How well do first-principles methods describe C2H5N11O2 (P-1)?

Volume: calculated: PET-OMat-S+D3(BJ) (machine-learned potential) 10.6 Å³/atom; r2SCAN+rVV10 9.99 Å³/atom; r2SCAN+D3(BJ)-ATM 10.27 Å³/atom; rVV10 10.29 Å³/atom; HSE06+D3 10.48 Å³/atom; r2SCAN+D3(BJ) 10.17 Å³/atom | expt.: 10.44 Å³/atom (153 K, diffraction)